First-principles data

Pt5Co2SiGe3 (P3m1)
functional: MACE-MPA-0 (machine-learned potential)
wavenumber of the lowest-lying optical phonon at the Brillouin zone centre (negative if imaginary): -30.13 cm⁻¹

AgVF$_{6}$ (No. 148)
functional: HSE12
calculated minimum direct band gap: 3.177 eV

Ir$_{2}$AgCu$_{4}$ (No. 160)
functional: SevenNet-0 (machine-learned potential)
remark: without LO-TO splitting
highest phonon wavenumber at q = 0 (without LO–TO splitting): 238 cm⁻¹

Sc4In3S (Cmmm)
functional: PET-OMAD-S (machine-learned potential)
volume per atom: 23 A^3/atom

K$_{3}$Zn$_{2}$F$_{7}$ (No. 139)
functional: DD-RSH-CAM
calculated minimum direct band gap: 12.16 eV
median photon energy of the optical transitions: 22.91 eV

Nb$_{3}$TiSi$_{2}$Sn$_{2}$ (No. 164), P$\bar{3}$m1 chemical order, 20% hetero-pairs
functional: optB88-vdW
remark: doubtful: it includes the strain energy of another functional's geometry
ΔE vs. P3m1 order: 0.990 meV per atom

wurtzite-stannite Cu$_{2}$ZnSnS$_{4}$
functional: GAM
volume per atom: 21 A^3/atom
expt.: Cu2ZnSnS4 (I-4): volume 20.02 Å³/atom (293 K, diffraction)

B$_{5}$P$_{2}$BiSb$_{2}$ (No. 160)
functional: vdW-DF3-opt1
remark: doubtful: the gap is so narrow that the bands may be crossed or inverted
calculated minimum direct band gap: 0.316 eV

TaB$_{3}$ (No. 166)
functional: DFT (PBEsol)
volume per atom: 9 A^3/atom

La$_{3}$YAu$_{4}$Pb$_{4}$ (No. 12), using the La$_{3}$YAu$_{4}$Ge$_{4}$ cell parameters
functional: r2SCAN meta-GGA
DOS near E$_{F}$ (about ±0.4 eV): 0.470 states/eV per atom

Fe$_{2}$AgS$_{4}$ (No. 227)
functional: SevenNet-0 (machine-learned potential)
remark: not the ground state
aggregate compressional wave velocity V$_{P}$: 5.255 km/s
transverse elastic wave velocity in the polycrystal: 2.117 km/s
Debye temperature (elastic): 276.2 K

Ti$_{4}$Ir$_{2}$Co (No. 166)
functional: TM
calculated bandgap energy: 0.0 eV

Ba2HgAs2 (Cmc21), -1.6% biaxial strain in the (001) plane
functional: evGW@r2SCAN
calculated bandgap energy: 0.5 eV

LaSiO (No. 166)
functional: r2SCANh
calculated bandgap energy: 1.1 eV

Cd$_{3}$W$_{2}$N$_{6}$ (No. 139)
functional: TASK
calculated bandgap energy: 0.0 eV

CaSc2O4 (Pnma), +1.8% shear strain between [100] and [010]
functional: HSE06 hybrid DFT
calculated bandgap energy: 5.2 eV

Sc$_{4}$PdPtAl$_{2}$ (No. 25), using the Y$_{4}$PdPtAl$_{2}$ cell parameters
functional: r2SCAN meta-GGA
DOS near E$_{F}$ (about ±0.2 eV): 0.982 states/eV per atom

Ru$_{2}$Mn (No. 164)
functional: DFT (PBEsol)
remark: not the ground state
Fermi-surface average of v$_{F}$: 3.117 10⁵ m/s
spin polarisation near the Fermi level: 2.35 %
largest single-site spin moment (m$_{max}$): 2.489 μB
MAE per unit volume (positive for easy-axis anisotropy): 0.754 MJ/m³
orbital contribution to the magnetic moment of the most magnetic element: 0.042 μB

D019 Mn3Ga (P63/mmc), at 4 GPa
functional: PBEsol+DMFT
remark: not the ground state
largest paramagnetic-state d-shell local moment at long times: 3.044 μB
largest instantaneous d-electron local moment: 3.343 μB

Rh$_{5}$Pd (No. 164)
functional: HSE06 hybrid DFT
DOS near E$_{F}$ (about ±0.2 eV): 0.941 states/eV per atom

NbPt$_{2}$Se$_{6}$ (No. 12)
functional: r2SCAN+D3(BJ)
formation energy per atom: -0.5 eV per atom

VPd3 (P63/mmc)
functional: OFR2
magnetic moment: 0.3 μB per atom

Cd$_{2}$GeSiP$_{4}$ (No. 82)
functional: SevenNet-l3i5 (machine-learned potential)
volume per atom: 22 A^3/atom

KAuPSe$_{3}$ (No. 12)
functional: DFT (PBEsol)
volume per atom: 26 A^3/atom

Pb$_{2}$Si$_{7}$C (No. 160)
functional: PET-OMat-S (machine-learned potential)
wavenumber of the lowest-lying optical phonon at the Brillouin zone centre (negative if imaginary): 34.08 cm⁻¹

Sr2LuBiO6 (C2/m), -1.6% biaxial strain in the (010) plane
functional: DFT (PBEsol)
electron effective mass: 0.46 m_e

In$_{3}$GaAlSb$_{5}$ (No. 44)
functional: DFT (PBEsol)
formation energy per atom: -0.1 eV per atom

Y2Mn3FeSi4 (P-4m2)
functional: r2SCAN meta-GGA
remark: doubtful
volume per atom: 16 A^3/atom

TiMnAu$_{6}$ (No. 123)
functional: MACE-MPA-0 (machine-learned potential)
formation energy per atom: -0.1 eV per atom

RhCo$_{5}$Ni$_{4}$ (No. 156)
functional: MS-PBEl
DOS near E$_{F}$ (about ±0.2 eV): 0.775 states/eV per atom
spin polarisation near the Fermi level: -56.87 %
largest single-site spin moment (m$_{max}$): 1.953 μB

Bi$_{2}$LaInO$_{6}$ (No. 146)
functional: vdW-DF3-opt2
electron effective mass: 1.15 m_e

SrCoNiP2 (F222), F222 order
functional: r2SCAN meta-GGA
DOS near E$_{F}$ (about ±0.4 eV): 0.581 states/eV per atom
spin polarisation near the Fermi level: -0.20 %
largest single-site spin moment (m$_{max}$): 0.962 μB
ΔE vs. I$\bar{4}$m2 order: -1.181 meV per atom